First-principles data

PbBrI in #166, biaxially strained by +1% in the (0001) plane | PET-OMAD-S+D3(BJ) (machine-learned potential) | minimum optical phonon frequency ω_min at the Γ point (imaginary modes negative) 20.18 cm⁻¹
Cu2SrTe2 in #139 | r2SCAN+D3(BJ) | hole eff. mass (directional harmonic avg.) 0.515 mₑ
Pd2NbTa in #99, constrained to the TaVPd2 lattice | DFT-r2SCAN | DOS within ~0.2 eV of E_F 0.607 states/eV per atom | avg. Fermi velocity v_F 4.299 10⁵ m/s
CoNb2 in #139 | N12 | DOS within ~0.2 eV of E_F 0.993 states/eV per atom | avg. Fermi velocity v_F 2.884 10⁵ m/s | spin polarization P close to the Fermi level -11.29 % | largest local magnetic moment (spin contribution) 0.430 μ_B
HgPt2Fe in #123 | HISS | DOS within ~0.2 eV of E_F 0.211 states/eV per atom | spin polarization P close to the Fermi level -25.13 % | largest local magnetic moment (spin contribution) 3.749 μ_B
AlGa2BN4 in #111 | DFT-PBEsol | theoretical lowest direct band-gap energy E_dir 2.897 eV
SnPbAuI7 in P1 | r2SCAN-L | average volume per atom 40 Å3/atom
CrGe2 in I4/mmm | SevenNet-0 (machine-learned potential) | stiffness matrix element C44 23.00 GPa | polycrystalline Poisson's ratio ν (Hill average) 0.372 | longitudinal wave speed c_L in a polycrystal 3.921 km s⁻¹ | transverse acoustic velocity v_T in polycrystalline form 1.772 km s⁻¹ | Θ_D (elastic) 244.1 K
Al4GaP2As3 in #119 | DFT-r2SCAN | E_form -0.6 eV atom⁻¹
YPtSb (yttrium platinum antimonide) in #216, -2.25% strain along the [111] axis, no transverse cell relaxation | DFT-HSE06 | theoretical lowest direct band-gap energy E_dir 0.857 eV; vs measured: unstrained YPtSb (F-43m): band gap = 0.16 eV (high-temperature resistivity)
berndtite (tin disulfide) in #164, biaxially strained by +0.8% in the (10-10) plane | DFT (LDA) | minimum optical phonon frequency ω_min at the Γ point (imaginary modes negative) 197.9 cm⁻¹
permingeatite (Cu3SbSe4) | vdW-DF2 | average volume per atom 26 Å3/atom; vs measured: volume = 22.59 Å³/atom (diffraction)